DFT results

Formula	Symmetry	Method	Result	expt.
ZrS3	P21/m	HSE06	theoretical least direct gap 2.05 eV	smallest direct gap = 2.57 eV (ZrSe3 type, single crystal, E perpendicular to b, optical absorption)
As1 Ga1 Mg2 N4	Pmn21, #31	HSE06	theoretical least direct gap 3.56 eV	-
Cr4GeS8	F-43m	HSE06	theoretical least direct gap 0.86 eV	-
Ca5 O6 Sr1	C2/m, #12	HSE06	theoretical least direct gap 5.48 eV	-
Mg2 O4 Pb1	Pbam, #55	HSE06	theoretical least direct gap 2.85 eV	-
barium tritelluride	P-421m, #113	HSE06	theoretical least direct gap 1.59 eV	-
Al1 B2 Bi1 O6	R-3, #148	PBE0	theoretical least direct gap 6.53 eV; density 5.77 g/cm³; energy above competing phases 22 meV/atom	-
cubic gadolinium(III) oxide	-	HSE06	theoretical least direct gap 5.18 eV	Gd2O3 (C2/m): optical gap = 5.1 eV (roughly, at an unstated temperature, by electron energy-loss spectroscopy, on a thinned polycrystal)
In1 Sb1 Se1	P-3m1, #164	HSE06	theoretical least direct gap 0.43 eV	-
Cd4 Se1 Te3	Pmm2, #25	HSEsol	theoretical least direct gap 1.31 eV; theoretical band gap with spin-orbit coupling 1.06 eV; density 5.84 g/cm³; energy above competing phases 9 meV/atom	-
Be2 S1 Te1	I-42d, #122	HSE06	theoretical least direct gap 2.99 eV	-
scheelite-type lead(II) tungstate	-	HSE06	theoretical least direct gap 4.44 eV; theoretical band gap with spin-orbit coupling 4.07 eV	band gap = 3.9 eV (scheelite)
Magnéli phase V5O9	P-1, #2	HSE06	theoretical least direct gap 0.82 eV	band gap = 0.2 eV
B2 Be2 Ca1 F1 Na1 O6	Cc, #9	r²SCANh	theoretical least direct gap 7.07 eV; density 2.78 g/cm³; energy above competing phases 14 meV/atom	-
monoclinic lanthanum orthotantalate	P21/c, #14	HSE06	theoretical least direct gap 5.24 eV; theoretical band gap with spin-orbit coupling 5.08 eV; density 7.79 g/cm³; energy above competing phases -54 meV/atom	-
CuGa3As2Te2	P-4m2	HSE06	theoretical least direct gap 0.93 eV; theoretical band gap with spin-orbit coupling 0.76 eV	-